DFT results

r²SCAN predicts that Ga2CuPd4Fe (No. 123) has a states at the Fermi level of 0.41 per eV per atom.

r²SCAN predicts that Al3PdHf3Ge2 (No. 189) has a nearest neighbours (Pd–Al) of 2.54 Å, a nearest neighbours (Al–Ge) of 2.62 Å and a nearest neighbours (Hf–Pd) of 2.75 Å.

r²SCAN gives Ta2NbMo (P4/mmm) a colour CIELAB (L*) of 77, a colour CIELAB (a*) of 4, a colour CIELAB (b*) of 0.00 and a colour CIELAB (C*) of 4.

r²SCAN gives CuLaBaSi3 (No. 69) a resistivity times mean free path along worst axis of 43.8 ×10⁻¹⁶ Ω m².

r²SCAN predicts that rhombohedral Y2Fe17 (R-3m) has a field gradient Vzz (Y) of 3.09 ×10²¹ V/m² and a field gradient's asymmetry (Y) of 0.00.

r2SCAN shifted to the HSE06 gap + SOC predicts that InBi3Se6 (No. 11) has a refractive index at long wavelengths of 3.75, an electronic permittivity of 14.0, a refractive index at 589 nm of 4.60, a birefringence at long wavelengths of 0.300, a birefringence at 589 nm of 0.396 and an onset of direct absorption at 1 per μm of 1.11 eV.

In experiments on Tm2O3 (C2/m), the bulk modulus is 169 GPa (powder, pressure-volume equation of state). r²SCAN gives Tm2O3 (C2/m) (remark: 4f levels left out) a gap slope with pressure of 9.5 meV/GPa, a theoretical gap slope with log volume of -1.61 eV and a hydrostatic bulk modulus of 170 GPa.

r²SCAN predicts that TaMoCo (Ima2) has an interband ε2 (0.5 eV) of 91, an interband ε2 (0.75 eV) of 59, an interband ε2 (1 eV) of 46, an interband ε2 (1.25 eV) of 42, an interband ε2 (1.5 eV) of 41 and an interband ε2 (2 eV) of 37.

r²SCAN predicts that Au2AgCa4 (No. 8) has a volume of 29 Å³ per atom.

r²SCAN predicts that Pd6Ag5Au (C2/m) has a states at the Fermi level per eV per atom of its element (Pd 4d) of 0.74, a states at the Fermi level per eV per atom of its element (Ag 4d) of 0.036 and a states at the Fermi level per eV per atom of its element (Au 5d) of 0.075.

r2SCAN+U gives V3RbF9 (No. 191) a daylight through a 10 nm film of 100 %, a width of hyperbolic range of 0.46 eV and a mean interband ε2 from 800 to 2500 nm of 0.37.

r2SCAN+U gives Cr2SiO4 (No. 70) a distance to the next valence band of its spin of 0.00 eV.

r²SCAN predicts that ZnPt2Sc (No. 59) has a unscreened plasma energy of free electrons of 5.79 eV, a least unscreened plasma energy over polarisations of 4.60 eV, a lowest plasmon of 12.32 eV, a plasmonic quality −ε1/ε2 at 633 nm of 0.41, a sunlight absorbed by an opaque piece of 38 % and a daylight through a 10 nm film of 29 %.

r2SCAN+rVV10 gives HfSc3Rb3S8 (No. 166) a distance to the next valence band of 0.00 eV.

r²SCAN gives ZnAuNiLa2 (No. 11) an absorption of a small sphere in water (400 to 700 nm) of 19 μm²/μm³ and an absorption of a small sphere in water (700 to 1350 nm) of 5.6 μm²/μm³.

r2SCAN+U gives RaCuP2O7 (P-1) a formation energy of -2.5 eV per atom.

r2SCAN+rVV10 shifted to the HSE06 gap gives ordered Na0.8Li0.2Br (No. 166) a refractive index at long wavelengths of 1.71, an electronic permittivity of 2.94, a refractive index at 589 nm of 1.74, a birefringence at long wavelengths of 0.000, a birefringence at 589 nm of 0.001 and a Abbe number of 37.

r²SCAN gives YScMgAg (F-43m) a mean Bader charge (Y) of 1.37 e, a mean Bader charge (Sc) of 1.27 e, a mean Bader charge (Mg) of -0.24 e and a mean Bader charge (Ag) of -2.40 e.

r2SCAN shifted to the HSE06 gap + SOC predicts that RbBiS2 (R3m) has a theoretical onset above band gap of 0.41 eV, an onset of direct absorption at 10 per μm of 2.28 eV, a direct absorption at 589 nm of 3.6 per μm and an efficiency of an ideal solar cell 0.5 μm thick by direct absorption of 18.2 %.

r2SCAN + SOC gives ZnCrAsO6 (P42nm) an orbital moments (spins along c, Cr) of -0.017 μB and an orbital moments (spins along a, Cr) of -0.018 μB.

r²SCAN predicts that Y2(SO4)3 (C2/c) has a hole mass (along c) of 4.9 m_e and a hole mass (along b) of 43 m_e.

r²SCAN gives rutile RhO2 an electrons per atom (filled shells, Rh 4d) of 6.9, a band centre from the Fermi level (filled shells, Rh 4d) of -3.61 eV, an electrons per atom (filled shells, O 2p) of 4.8 and a band centre from the Fermi level (filled shells, O 2p) of -4.52 eV.

r²SCAN gives NdAu2Al2 (P4/nmm) an electrons per atom (filled shells, Nd 5d) of 2.2, a band centre from the Fermi level (filled shells, Nd 5d) of -2.20 eV, an electrons per atom (filled shells, Au 5d) of 9.6, a band centre from the Fermi level (filled shells, Au 5d) of -5.47 eV, an electrons per atom (filled shells, Al 3p) of 2.4 and a band centre from the Fermi level (filled shells, Al 3p) of -3.14 eV.

r²SCAN predicts that Zn4Pd4Sr3 (No. 217) has a reflectance (450 nm) of 46 %, a reflectance (550 nm) of 50 %, a reflectance (633 nm) of 60 % and a reflectance (650 nm) of 62 %.